* monoclinic MoW<sub>2</sub>Ta<sub>2</sub>S<sub>10</sub> (space group Cm), isolated sheet, 2L: rVV10 theoretical band gap 0.00 eV
* rhombohedral BiCa<sub>2</sub>S (space group R-3m), (11-20) surface plane, t<sub>film</sub> = 4.0 Å: HSE (remark: doubtful) theoretical band gap 0.67 eV
* hexagonal Al<sub>3</sub>NiCoW<sub>3</sub> (space group P-62c): HSE theoretical band gap 0.00 eV
* B1 PbS, (110) surface plane, t<sub>film</sub> = 10.4 Å: LDA theoretical band gap 0.00 eV [expt.: bulk PbS (Fm-3m): band gap = 0.42 eV (300 K)]
* rhombohedral InGeTe<sub>3</sub> (space group R-3): LDA theoretical band gap 0.42 eV
* orthorhombic Cu<sub>3</sub>GeO<sub>4</sub> (space group Pmn2<sub>1</sub>), (010) surface plane, t<sub>film</sub> = 10.9 Å: r²SCAN theoretical band gap 0.00 eV
* In3AlGa3P2As5 (space group Cm): DD-RSH-CAM theoretical band gap 1.27 eV
* tetragonal V<sub>3</sub>Te<sub>2</sub> (space group I4/mmm), isolated sheet, 2L: HISS+SOC theoretical band gap 0.00 eV
* monoclinic CrLa<sub>2</sub>O<sub>6</sub> (space group C2/c), (001) surface plane, t<sub>film</sub> = 12.0 Å: optB88-vdW theoretical band gap 2.03 eV [expt.: bulk CrLa2O6 (C2/c): band gap = 2.39 eV (powder, diffuse reflectance absorption edge)]
* tetragonal Zn<sub>3</sub>Au<sub>4</sub>Ni (space group P4/mmm): SOGGA theoretical band gap 0.00 eV
* monoclinic HfSTe (space group P2<sub>1</sub>/m): rev-vdW-DF2 theoretical band gap 0.00 eV
* hexagonal RhMg<sub>2</sub>Si (space group P6<sub>3</sub>/mmc), (10-10) surface plane, t<sub>film</sub> = 3.6 Å: GGA-PBEsol theoretical band gap 0.00 eV
* trigonal FeMgRb<sub>2</sub>H<sub>6</sub> (space group P-3m1): LDA theoretical band gap 1.21 eV
* Ge₂HoNi₂ (space group #139): HSEsol (remark: not the ground state) theoretical band gap 0.00 eV
* tetragonal Al<sub>2</sub>GeS (space group I-42d): GW (G₀W₀@r2SCAN) theoretical band gap 1.79 eV
* LiMgRh8Zn2Ga4 (space group I4/mmm): r²SCAN theoretical band gap 0.00 eV
* tetragonal Ti<sub>2</sub>HfGe<sub>2</sub> (space group P4/mbm), (100) surface plane, t<sub>film</sub> = 10.4 Å: HSE theoretical band gap 0.00 eV
* Ti2Rh (space group I4/mmm), (001) surface, 19.4 Å film: HSE theoretical band gap 0.00 eV [expt.: bulk Ti2Rh (phase not stated): band gap = 0 eV (a metal, no gap)]
* hexagonal ordered Ta<sub>0.5</sub>Nb<sub>0.5</sub>N (space group P-62m), (10-10) surface plane, t<sub>film</sub> = 10.3 Å: HSE theoretical band gap 0.00 eV
* Cu2Si (space group P4/nmm): HSE theoretical band gap 0.00 eV
* SrMg6La5 (space group Immm): r²SCAN theoretical band gap 0.00 eV
* cubic BiNiLa (space group F-43m), (110) surface plane, t<sub>film</sub> = 4.7 Å: GGA-PBEsol theoretical band gap 0.59 eV
* tetragonal VNbB (space group I4/mmm), (100) surface plane, t<sub>film</sub> = 6.6 Å: r2SCAN+D3(BJ) theoretical band gap 0.00 eV
* orthorhombic OsPuB<sub>4</sub> (space group Cmmm): HISS (remark: not the ground state) theoretical band gap 0.00 eV
* rhombohedral Pd<sub>3</sub>Hf (space group R-3m), (0001) surface plane, t<sub>film</sub> = 18.3 Å: r²SCAN theoretical band gap 0.00 eV
* rhombohedral ordered ZnS<sub>0.4</sub>Se<sub>0.2</sub>Te<sub>0.4</sub> (space group R3m), (11-20) surface plane, t<sub>film</sub> = 6.0 Å: HISS+SOC theoretical band gap 3.18 eV
* monoclinic BiSbSSeTe (space group C2/m): PBE0 theoretical band gap 0.62 eV
* MgAu6Zn5 (space group Immm), (001) surface, 13.1 Å film: HISS theoretical band gap 0.00 eV
* monoclinic Zn<sub>2</sub>Pb<sub>3</sub>S<sub>2</sub>Te<sub>3</sub> (space group Cm), (010) surface plane, t<sub>film</sub> = 8.2 Å: r²SCAN theoretical band gap 1.27 eV
* rhombohedral KHS (space group R3m): HSE theoretical band gap 4.35 eV
* rhombohedral La<sub>2</sub>AsBi (space group R-3m), (11-20) surface plane, t<sub>film</sub> = 8.9 Å: BEEF-vdW theoretical band gap 0.20 eV
* trigonal PbCa<sub>2</sub>Br<sub>6</sub> (space group P-31m): GW (G₀W₀@r2SCAN) theoretical band gap 5.43 eV